Simulation summary

Nb2SnS6 (space group C2/m, No. 12)
functional: r²SCAN-L
mean density of states in a window of roughly ±0.2 eV centred on E_F: 0.457 states/eV per atom

Ba2MoWO6 (space group Fm-3m, No. 225)
functional: GGA-PBEsol
mean density of states in a window of roughly ±0.2 eV centred on E_F: 0.357 states/eV per atom
spin polarization ratio near the Fermi energy: 8.67 %
maximum site-projected spin moment: 0.468 μ_B

Y3Zn2Ga (space group P-3m1, No. 164), biaxial ε_∥ = +1.6%, (0001) plane
functional: AM05
mean density of states in a window of roughly ±0.2 eV centred on E_F: 0.904 states/eV per atom

AgSe2Br6 (space group P-1, No. 2), under 1 GPa pressure
functional: r²SCAN+D3(BJ)
mean density of states in a window of roughly ±0.2 eV centred on E_F: 0.370 states/eV per atom

InGaAsSb (space group P3m1, No. 156), with the lattice vectors of InGaPSb
functional: r²SCAN+SOC
mean density of states in a window of roughly ±0.2 eV centred on E_F: 0.067 states/eV per atom

Pd2Pb (space group P6_3/mmc, No. 194), biaxial ε_∥ = -2%, (0001) plane
functional: r²SCAN
remark: doubtful: the average over energy may be far from the value at the Fermi level itself, and can even change the other way
mean density of states in a window of roughly ±0.2 eV centred on E_F: 0.475 states/eV per atom

NbW2Ge2Si4 (space group Fmm2, No. 42), -2.25% strain along [010], no Poisson relaxation
functional: r²SCAN
mean density of states in a window of roughly ±0.2 eV centred on E_F: 0.267 states/eV per atom
total energy per atom referenced to zero strain: 11.38 meV atom⁻¹
σ (uniaxial, tension positive): -11.76 GPa

Y2Pt5P2 (space group P4/mmm, No. 123), with the lattice vectors of Y2Rh5P2
functional: r²SCAN
mean density of states in a window of roughly ±0.2 eV centred on E_F: 0.286 states/eV per atom

CoNi2In3 (space group P4/mmm, No. 123)
functional: LDA
mean density of states in a window of roughly ±0.2 eV centred on E_F: 0.617 states/eV per atom
spin polarization ratio near the Fermi energy: -7.38 %
maximum site-projected spin moment: 0.536 μ_B

Zr2CoNiSi2 (space group C2/m, No. 12), -1.5% [100] uniaxial strain
functional: r²SCAN+SOC
mean density of states in a window of roughly ±0.2 eV centred on E_F: 0.517 states/eV per atom

CrRh (space group Pmma, No. 51), +5.4% [010]/[001] shear strain
functional: GGA-PBEsol
mean density of states in a window of roughly ±0.2 eV centred on E_F: 1.008 states/eV per atom
average v_F: 3.421 10⁵ m/s
total energy per atom referenced to zero strain: 13.82 meV atom⁻¹
shearing stress: 6.430 GPa

CeNi (space group Pm-3m)
functional: LDA
mean density of states in a window of roughly ±0.2 eV centred on E_F: 2.568 states/eV per atom
average v_F: 1.955 10⁵ m/s

HCl (space group Pm-3m, No. 221), under 1.5 GPa pressure
functional: r²SCAN+rVV10
mean density of states in a window of roughly ±0.2 eV centred on E_F: 0.834 states/eV per atom
average v_F: 4.188 10⁵ m/s
enthalpy with the Pnma phase taken as zero: 1846 meV atom⁻¹

Sn2CrTe6 (space group C2/m, No. 12)
functional: r²SCAN+rVV10
mean density of states in a window of roughly ±0.2 eV centred on E_F: 0.521 states/eV per atom
spin polarization ratio near the Fermi energy: 4.99 %
maximum site-projected spin moment: 3.224 μ_B

WNi4Al3 (space group I4/mmm), +2% uniaxial strain along [001], other dimensions held
functional: HSE
mean density of states in a window of roughly ±0.2 eV centred on E_F: 0.361 states/eV per atom

Ti3V3Ir2 (space group R32)
functional: GGA-PBEsol
mean density of states in a window of roughly ±0.2 eV centred on E_F: 0.842 states/eV per atom

Pt3Cu2 (space group R-3m, No. 166), under 5 GPa pressure
functional: HSE
mean density of states in a window of roughly ±0.2 eV centred on E_F: 0.467 states/eV per atom

ZrPt4Au4 (space group I4/mmm, No. 139), +2.25% [100]/[001] shear strain
functional: r²SCAN
mean density of states in a window of roughly ±0.2 eV centred on E_F: 0.247 states/eV per atom
total energy per atom referenced to zero strain: 1.729 meV atom⁻¹
shearing stress: 1.462 GPa

Hf2IrRhFe2Ga2 (space group P-4m2)
functional: LDA
mean density of states in a window of roughly ±0.2 eV centred on E_F: 0.160 states/eV per atom

TaVCo2 (space group P21/m), at 12 GPa
functional: SCAN+rVV10
mean density of states in a window of roughly ±0.2 eV centred on E_F: 0.761 states/eV per atom

Sr2Au6In (space group Fm-3m, No. 225)
functional: LDA
remark: doubtful
mean density of states in a window of roughly ±0.2 eV centred on E_F: 0.253 states/eV per atom

L12 PdCu3, +2% [001] uniaxial strain
functional: N12-SX
mean density of states in a window of roughly ±0.2 eV centred on E_F: 0.273 states/eV per atom
average v_F: 9.142 10⁵ m/s

Nb3Se2 (space group I4/mmm, No. 139)
functional: r²SCAN+D3(BJ)
mean density of states in a window of roughly ±0.2 eV centred on E_F: 0.395 states/eV per atom

NiAu2 (space group Cmmm, No. 65)
functional: PBEsol+SOC
mean density of states in a window of roughly ±0.2 eV centred on E_F: 1.031 states/eV per atom

FeZnPb2O6 (space group R3, No. 146), +3% [0001] uniaxial strain
functional: vdW-DF-cx
mean density of states in a window of roughly ±0.2 eV centred on E_F: 0.233 states/eV per atom
spin polarization ratio near the Fermi energy: -24.08 %
maximum site-projected spin moment: 1.899 μ_B

A15 V3Si
functional: r²SCAN
mean density of states in a window of roughly ±0.2 eV centred on E_F: 1.442 states/eV per atom
Voigt–Reuss–Hill shear modulus: 31.51 GPa
Hill Young's modulus E_H: 89.94 GPa
C11: 226.2 GPa
C12: 196.2 GPa
C44: 51.50 GPa
experimental value: Young's modulus 213 GPa (ultrasonic), C11 233.6 GPa (A15, single crystal, 77 K), C12 151 GPa (single crystal, 77 K, ultrasonic), C44 76.6 GPa (4.2 K)

Cu3NiTe4 (space group P-43m, No. 215), with the lattice vectors of Cu3ZnTe4
functional: r²SCAN
mean density of states in a window of roughly ±0.2 eV centred on E_F: 0.636 states/eV per atom

L12 TiPd3 (space group Pm-3m, No. 221), +2.4% equibiaxial strain in (111), other strain components zero
functional: HSE
remark: doubtful: the average over energy may be far from the value at the Fermi level itself, and can even change the other way
mean density of states in a window of roughly ±0.2 eV centred on E_F: 0.338 states/eV per atom
average v_F: 2.967 10⁵ m/s

TaRhCu2 (space group Pmmn), on the lattice of TaNiCu2
functional: GGA-PBEsol
mean density of states in a window of roughly ±0.2 eV centred on E_F: 0.568 states/eV per atom

Ca2Pt2Al (space group Immm, No. 71), -1.5% [001] uniaxial strain
functional: BLYP
mean density of states in a window of roughly ±0.2 eV centred on E_F: 0.423 states/eV per atom
total energy per atom referenced to zero strain: 1.228 meV atom⁻¹
σ (uniaxial, tension positive): -1.245 GPa

W2IrPt (space group Pmmm, No. 47)
functional: LDA
mean density of states in a window of roughly ±0.2 eV centred on E_F: 0.545 states/eV per atom
average v_F: 5.059 10⁵ m/s

In2Ga2AsSb3 (space group R-3m, No. 166)
functional: HSE
remark: doubtful
mean density of states in a window of roughly ±0.2 eV centred on E_F: 0.430 states/eV per atom